Calculated properties

Task: estimate the r²SCAN result for dinickel germanide (space group Pnma).
Answer: average volume per atom 11.6 Å3/atom

Task: estimate the r²SCAN result for Zn2Pt3O8 (space group P4332).
Answer: average volume per atom 11.7 Å3/atom

Q: What does r²SCAN give for strontium zincate (space group Pnma)?
A: The average volume per atom is 13.8 Å3/atom.
As measured, it has a volume of 13.90 Å³/atom (diffraction).

Q: What does HSE06 give for rutile GeO2 (space group P42/mnm)?
A: The average volume per atom is 9.3 Å3/atom.
In experiments on it, the volume is 9.26 Å³/atom (diffraction).